Calculated properties

zinc-blende AlP [F-43m] / GW (G0W0 from PBE) / calculated E_g^dir 3.963 eV [experiment: smallest direct gap = 3.62 eV (experimental value from Madelung's handbook)]
Al4PAs3 [Pmm2], +2% biaxial strain in the (001) plane / HSE06@PBE / calculated E_g^dir 1.894 eV